DFT results

r2SCAN meta-GGA predicts that the (20-1) surface of Th5Rh2 (C2/c) has a specific surface energy of 1.18 J/m^2. r2SCAN meta-GGA predicts that Ca2K2Si2O7 (P63/mmc) has a V/N of 15.3 Å³/atom. HSE06 with spin-orbit coupling, on the junction's k-mesh gives Zn2Ag3SbO6 (R-3c) (plane: (0 0 1), donors: 10, acceptors: 10, bias: 0.3, permittivity: 2.01) a calculated SOC-included band gap of the junction's host crystal of 1.78 eV. HSE06 hybrid DFT gives cesium hexafluorogermanate (Cs2GeF6) (Fm-3m) a magnetic moment of 0.00 μB per atom. In experiments on GaN (P63mc), the volume is 11.52 Å³/atom (diffraction). r²SCAN+rVV10 predicts that zinc-blende GaN (F-43m) has a V/N of 11.3 Å³/atom. derived from first-order quasi-harmonic phonons in HSE06 (with r²SCAN's k-mesh correction) predicts that Al2Ti3O (P4132) has a HSE06-calculated strength of the thermoelastic relaxation at room temperature of 12.48 parts per thousand. r2SCAN meta-GGA predicts that SnZnCu2SeS3 (0 0 1) (Cm) (remark: may be polar) has a specific surface energy of 0.96 J/m^2. r²SCAN+rVV10 gives AlMg2AgSe4 (I-42m) a V/N of 25.1 Å³/atom. r2SCAN meta-GGA predicts that ZrTiZn2 (Fm-3m) has a bandwidth of hyperbolic dispersion of 0.00 eV, a C*_ab of 1, a L* of 79, an a* of -1, a b* color value (+ yellow, − blue) of 0.0 and a lowest principal plasma energy of 1.70 eV. r²SCAN+rVV10 predicts that AlCs3O3 (P21/c) has a largest eigenvalue of κ_lat (r2SCAN, phonon BTE, T = 300 K) of 0.69 W/(m·K) and a relative increase in κ_ph at room temperature with all elements monoisotopic (r²SCAN including dispersion forces) of 0.1 %. As measured, Tl3BS3 (P21/m) has a volume of 24.98 Å³/atom (diffraction). r²SCAN+rVV10 predicts that Tl3BS3 (P21/m) has a V/N of 24.7 Å³/atom. r²SCAN+rVV10 predicts that CuNi2Ca2 (0 1 1) (Immm) (spin-unpolarized) has a specific surface energy of 1.13 J/m^2.